Formula	Symmetry	Case	measured	Method	Result
CsCl-type FeAl	-	-	ordered moment = 0 μB (for Fe)	DFT-PBEsol	electronic density of states near the Fermi level (within about 0.4 eV) 1.165 states/eV per atom; spin polarisation in the vicinity of the Fermi level -59.45 %; largest single-site spin moment (m_max) 0.734 Bohr magnetons
CuAl2-type Ta2Ni	-	point defect Fe_{Ni}, 1 in 8	-	DFT (LDA)	electronic density of states near the Fermi level (within about 0.4 eV) 0.945 states/eV per atom
Ba2ScSnO6	Fm-3m	Bi substituting for Sn, 1 in 4	-	DFT-r2SCAN	electronic density of states near the Fermi level (within about 0.4 eV) 0.651 states/eV per atom
Cu3Sn	P63/mmc	Ru substituting for Cu, 1 in 18	-	HSE12s	electronic density of states near the Fermi level (within about 0.4 eV) 0.256 states/eV per atom
Ba5In2Sn	Fmmm, #69	point defect In_{Sn}[0], 32-atom cell	-	DFT-PBEsol	electronic density of states near the Fermi level (within about 0.4 eV) 1.095 states/eV per atom
MgSc2In	Fm-3m, #225	point defect Vac_{Mg}[0], 32-atom cell	-	HISS	electronic density of states near the Fermi level (within about 0.4 eV) 0.609 states/eV per atom
BaPt4Ge12	Im-3	Ag substituting for Pt, 1 in 8	-	DFT-r2SCAN	electronic density of states near the Fermi level (within about 0.4 eV) 0.455 states/eV per atom
TiMoS3Se	R3m, #160	point defect Vac_{Mo}[0], 24-atom cell	-	rev-vdW-DF2	electronic density of states near the Fermi level (within about 0.4 eV) 0.510 states/eV per atom